Calculated properties

We ran TASK on AgFRaS (P4/nmm) (+1.5% strain applied along the [001] axis) and found that its directionally averaged hole effective mass (harmonic mean) is 1.037 m_e.
We ran DFT (r2SCAN) on MgHgZn2TeSe3 (Cm) (+1.5% biaxial strain in the (001) plane) and found that its theoretical electronic band gap is 1.3 eV.
We ran DFT (LDA) on CoCuPt2 (P4/mmm) and found that its volume per atom is 13 Å³ per atom.
When FeGePrSi (Amm2) (-3% [001] uniaxial strain, lateral dimensions fixed) is calculated with DFT (PBEsol), the magnetic moment per atom is 0.5 μ_B/atom.
We ran DFT (PBEsol) on MnNi2Pt (P4/mmm) and found that its DOS within ~0.2 eV of E_F is 1.074 states/eV per atom, its electron spin polarization in an energy window around E_F is 17.83 %, its Voigt–Reuss–Hill shear modulus is 103.4 GPa, its Hill Young's modulus E_H is 267.0 GPa, its elastic stiffness constant C11 is 300.5 GPa and its elastic stiffness constant C12 is 177.7 GPa.
When Al3Cu2 (P-3m1) (+0.8% strain applied along the [1-100] axis) is calculated with DFT (PBEsol), the DOS within ~0.2 eV of E_F is 0.266 states/eV per atom, the strain energy per atom is 0.228 meV atom⁻¹ and the stress along the uniaxial loading direction (positive for tension) is 0.828 GPa.
When TaZn7 (Fm-3m) (-1.5% strain applied along the [111] axis) is calculated with DFT (PBEsol), the DOS within ~0.2 eV of E_F is 0.278 states/eV per atom and the stress along the uniaxial loading direction (positive for tension) is -2.489 GPa.
When Ag3Co3Cu (Cm) is calculated with hybrid DFT (HSE06), the magnetic moment per atom is 0.9 μ_B/atom.
We ran SevenNet-0 (machine-learned potential) on In3La2Se6Y (C2/m) and found that its formation energy is -1.4 eV per atom.
We ran PET-OMat-S+D3(BJ) (machine-learned potential) on AuO7ScV2 (C2) (remark: without LO-TO splitting) and found that its maximum zone-center phonon frequency (no LO-TO splitting) is 886 cm^-1.
When galena (PbS) (Fm-3m) (+1% biaxial strain in the (110) plane, other dimensions held) is calculated with DFT (r2SCAN), the mean nearest-neighbour distance is 3.002 Å, the smallest first-neighbour distance of sulfur is 3.002 Å and the longest center-to-vertex distance in the S coordination polyhedron is 3.017 Å.
In the lab, H6Rb2Si (Fm-3m) shows a = 8.157 Å (powder X-ray diffraction). When H6Rb2Si (Fm-3m) is calculated with hybrid DFT (HSE06), the lattice parameter along the a axis is 8.148 Å, the D_calc is 2.518 g/cm3, the mean nearest-neighbour distance is 1.896 Å, the smallest first-neighbour distance of rubidium is 2.913 Å and the longest center-to-vertex distance in the Rb coordination polyhedron is 2.913 Å.